Simulation summary

formula	space group	case	method	result	expt.
orthorhombic ordered K0.5Na0.5CuBr2	I222, no. 23	-	HSE	calculated direct gap E_g,dir 4.225 eV; hole effective mass (harmonic mean over directions) 1.147 m₀	-
tetragonal LiGaSe2	P-4m2, no. 115	-	r2SCAN50	calculated direct gap E_g,dir 5.026 eV	LiGaSe2 (Pna21): band gap 3.66 eV (at 80 K, from the optical absorption edge, on a single crystal)
Cd2GeO4	C2/m	on the lattice of Cd2HfO4	PBEsol+U	calculated direct gap E_g,dir 0.384 eV	-
trigonal CdZn5S4Se2	P3m1, no. 156	+2.25% shear strain between [11-20] and [1-100]	GGA-PBEsol	calculated direct gap E_g,dir 0.706 eV	-
cubic Mg2SiO4	Fd-3m, no. 227	-3.6% biaxial strain in the (001) plane, other dimensions held	PBE0-1/3	calculated direct gap E_g,dir 9.436 eV	unstrained Mg2SiO4 (forsterite, Pnma): band gap 8.8 eV
orthorhombic CaAlGaPo4	I222, no. 23	-	r²SCAN	calculated direct gap E_g,dir 0.768 eV	-
CdI2-type SiS2	P-3m1, no. 164	+2.25% uniaxial strain along [11-20], other dimensions held	N12	calculated direct gap E_g,dir 2.090 eV	-
sinoite (Si2N2O)	-	-4.5% biaxial strain in the (010) plane, other dimensions held	B3PW91	calculated direct gap E_g,dir 7.941 eV	-